First-principles data

LDA predicts that RhCo6Pt in P-6m2 has a lowest optical-branch frequency at the BZ center (negative for an imaginary mode) of 103.3 cm-1.

LDA predicts that MgSbSe2I in C2/m has a theoretical energy band gap of 1.20 eV.

BEEF-vdW gives Fe2Au5Si in Pbam (remark: not the ground state) a mean atomic volume of 16.8 Å³/atom.

In the lab, Bi2Te3 (rhombohedral tetradymite, R-3m) shows a band gap of 0.13 eV (earlier experiments). rev-vdW-DF2 predicts that Bi2Te3 in C2/m (remark: doubtful: it relaxed to a cell whose proportions differ from the given one's by over 8%) has a theoretical energy band gap of 0.51 eV.

PBEsol gives Mg3RuPd2InPb2 in Amm2 (at the lattice parameters of Mg3RuPd2InGe2) (remark: doubtful) a DOS within ~0.2 eV of EF of 0.382 states/eV per atom.

HSE06+D3(BJ) predicts that C14H4O12 in P-1 has a theoretical min. direct gap of 3.255 eV and a harmonic mean of the directional hole effective masses of 1.732 m_e.

PBEsol gives ordered HfGe0.5Si0.5O4 in P-4m2 ((001) biaxial strain, ε = +1%) an out-of-plane strain ε⊥ for the (001) orientation of -1.006 %.

MACE-MPA-0 (machine-learned potential) predicts that Mn2Fe3Pt5 in P4/mmm (at the lattice parameters of Mn2Fe3Ni5) has a stiffness matrix element C44 of 271.5 GPa, a Poisson's ratio (Voigt–Reuss–Hill average) of 0.291, a longitudinal sound velocity vl (polycrystalline) of 6.411 km s⁻¹, a vt (polycrystal) of 3.478 km s⁻¹ and a Debye temperature from elastic wave velocities of 511.2 K.